DFT (r2SCAN) run on barium lead zirconium oxide (BaPbZr₂O₆) [Pmm2, #25] (remark: doubtful: it includes the strain energy of another functional's geometry) finished: E_f = -3.20 eV/atom
DFT (PBE) run on Tb₄Fe₇Sn₆ intermetallic [Im3̄m, #229] finished: lattice constant a = 8.689 Å
DFT (PBE) run on TiNiIn [Amm2] finished: electronic density of states near the Fermi level (within about 0.4 eV) = 0.915 states/eV per atom, near-EF spin polarization = 6.06 %, maximum spin magnetic moment on a single atom = 0.632 Bohr magnetons
PBEsol+U run on cesium manganese telluride (Cs₂MnTe₂) [Ibam, #72], -4.5% uniaxial strain along [010] finished: maximum spin magnetic moment on a single atom = 4.538 Bohr magnetons
DFT (PBE) run on vanadium oxide (V₂O₅), free-standing 2D crystal finished: conduction-band effective mass = 2.34 m0
DFT (LDA) run on indium vanadium oxide (InVO₄) [Cmcm, #63] finished: V/N = 13.1 A^3/atom; vs lab value: volume 13.53 Å³/atom (diffraction)
PW91 run on rock-salt BaS, +1% uniaxial strain along [110] finished: minimum optical phonon frequency ω_min at the Γ point (imaginary modes negative) = 135.3 cm⁻¹
DFT (r2SCAN) run on GaAlIn₄Y₄N₁₀ [Pm, #6] finished: conduction-band effective mass = 0.21 m0
DFT (PBEsol) run on PbSiGe₂ [P4̄m2, #115], +0.5% uniaxial strain along [110] finished: ⟨ε⊥⟩ = -0.165 %
DFT (PBEsol) run on scandium gallium aluminum oxide (Sc₂GaAlO₆) [Cm, #8], -1% uniaxial strain along [010] finished: computed lowest direct band-gap energy E_dir = 2.876 eV
MACE-MPA-0 (machine-learned potential) run on NiCuAl intermetallic [Cm, #8], +1.2% uniaxial strain along [001] finished: strain energy Es = 0.443 meV atom⁻¹, tension-positive uniaxial stress = 0.879 GPa
DFT (PBE) run on scandium indium aluminum nitride (ScInAl₂N₄) [P2/m, #10], -2% biaxial strain in the (001) plane finished: computed band gap = 1.81 eV
HSE06@PBE run on indium gallium phosphide (InGa₅P₆) [Cm, #8] finished: computed lowest direct band-gap energy E_dir = 1.799 eV
DFT (PBE) run on TaIrSi2 [Pmn21], +3% biaxial strain in the (001) plane finished: first-shell Si bond distance (max.) = 2.787 Å, lattice strain Δd/d0 of the (001) planes = -2.601 %
DFT (r2SCAN) run on cadmium indium gallium telluride (CdInGaTe₄) [P222, #16] finished: orientationally averaged effective hole mass (harmonic average) = 0.269 m0
GLLB-SC run on gallium oxide (Ga₂O₃) [R3̄c, #167], on the lattice of Al2O3 finished: computed band gap = 6.30 eV; vs lab value: unstrained Ga2O3 (α, corundum, R-3c): band gap 5.1 eV
PET-OMAD-S (machine-learned potential) run on SnGeSi [P3̄m1, #164], -0.75% uniaxial strain along [11-20] finished: V/N = 25.3 A^3/atom
DFT (PBEsol) run on ordered Hf₀.₂₅Zr₀.₇₅O₂ [Amm2, #38], -1.5% biaxial strain in the (001) plane finished: first-shell O bond distance (max.) = 2.612 Å, lattice strain Δd/d0 of the (001) planes = 0.701 %
DFT (PBEsol) run on ordered Si₀.₅Sn₀.₅ [R3m, #160], +3.6% shear strain between [1-100] and [11-20] finished: average nearest-neighbor distance = 2.517 Å, minimum first-shell distance around Si = 2.349 Å, first-shell Si bond distance (max.) = 2.602 Å
MACE-MPA-0+D3(BJ) (machine-learned potential) run on CdCl2-type NiCl₂ [R3̄m, #166] finished: V/N = 20.8 A^3/atom; vs lab value: volume 20.31 Å³/atom (diffraction)
DFT (LDA) run on Sb₂AsPF [C2/m, #12], +2% biaxial strain in the (001) plane finished: electronic density of states near the Fermi level (within about 0.2 eV) = 0.185 states/eV per atom, strain energy Es = 4.144 meV atom⁻¹, mean biaxial stress (tension positive) = 1.517 GPa
DFT (r2SCAN) run on calcium oxide (CaO) finished: V/N = 13.9 A^3/atom; vs lab value: volume 13.92 Å³/atom (298 K, diffraction)
DFT (PBE) run on AlGa₃N₂P₂ [P3m1, #156] finished: computed band gap = 0.00 eV
SevenNet-0+D3(BJ) (machine-learned potential) run on 8H-ZnS, at 6 GPa finished: V/N = 18.2 A^3/atom; vs lab value: ZnS (8-layer polytype, P63mc) at ambient pressure: volume 19.71 Å³/atom (diffraction)
rev-vdW-DF2 run on Ge4SSe3 [P-1] finished: V/N = 22.8 A^3/atom
SevenNet-0 (machine-learned potential) run on lithium aluminum antimonide (Li₃Al₂Sb₂) [C2/m, #12] (remark: doubtful: it relaxed to a cell whose proportions differ from the given one's by over 8%) finished: E_f = -0.16 eV/atom
DFT (r2SCAN) run on cobalt vanadium sulfide (CoVS₄) [Cmmm, #65] finished: electronic density of states near the Fermi level (within about 0.2 eV) = 0.570 states/eV per atom
PET-OMAD-S (machine-learned potential) run on In2Ga2AlN5 [I-4m2] finished: Voigt–Reuss–Hill shear modulus = 74.53 GPa, modulus of elasticity (Hill average) = 193.8 GPa, C11 = 287.1 GPa, C12 = 63.42 GPa, C13 = 132.4 GPa, C33 = 220.5 GPa
SevenNet-l3i5+D3(BJ) (machine-learned potential) run on In₄GeO₈ [C2/m, #12] finished: E_f = -1.56 eV/atom
DFT (PBE) run on gallium aluminum oxide (GaAlO₃) [Cm, #8], -3% biaxial strain in the (010) plane, other dimensions held finished: conduction-band effective mass = 0.33 m0
DFT (PBEsol) run on Bi2FeAlO6 [R3], +2.25% uniaxial strain along [0001] (remark: not the ground state) finished: maximum spin magnetic moment on a single atom = 3.949 Bohr magnetons, strain energy Es = 2.514 meV atom⁻¹, tension-positive uniaxial stress = 3.377 GPa
DFT (PBEsol) run on IrCo₂ intermetallic [C2/c, #15] finished: net magnetic moment μ = 1.12 μB/atom